Computed values

Formula, Symmetry, System, Theory, Result, experiment
RbSnCl3, Pnma, -, r²SCAN+rVV10, computed least direct gap 1.56 eV, -
Ni2HoSi2, "I4/mmm, #139", -, r2SCAN meta-GGA, density 7.70 g/cm³; energy above competing phases -57 meV/atom; states at Fermi level 0.60 per eV per atom, -
TcTiPb2O6, "Pm, #6", -, r2SCAN meta-GGA, density 8.65 g/cm³; cohesive energy 5.38 eV/atom, -
cubic double perovskite MoNiSr2O6, -, -, r²SCAN+U, volume 12.2 Å³ per atom, MoNiSr2O6 (I4/m): volume 12.16 Å³/atom (diffraction)
Cu2AgAcRa2O7, "Pmmm, #47", -, r2SCAN meta-GGA, volume 15.2 Å³ per atom, -
Cs2AuCl, P4/mmm, -, r²SCAN+rVV10, density 5.82 g/cm³; energy above competing phases 8 meV/atom; cohesive energy 2.99 eV/atom, -
CoPS, "P21/c, #14", -, r2SCAN meta-GGA, density 5.13 g/cm³; energy above competing phases 176 meV/atom; cohesive energy 4.12 eV/atom, "CoPS (pyrite-type derivative, tetragonal): density 5.08 g/cm³ (298 K, X-ray density)"
Fe2CsTeSe2, "Cmcm, #63", transition: Néel, "PBE force theorem, mean field", mean-field Néel temperature by the force theorem 1689 K, -
NaB2CN, "Pmma, #51", -, r2SCAN meta-GGA, computed band gap 1.79 eV, -
yellow TlI, -, -, G0W0 with the Wannier-Mott model (from r²SCAN), energy of the lowest direct exciton by G0W0 and the Bethe-Salpeter equation 3.21 eV, -
zinc-blende CaTe, -, -, HSE06 hybrid DFT, computed band gap 3.87 eV, CaTe (Fm-3m): optical gap 4.1 eV
CoTa2B2, "P4/mbm, #127", ISPIN = 1, GGA-PBE, bulk modulus 280 GPa, -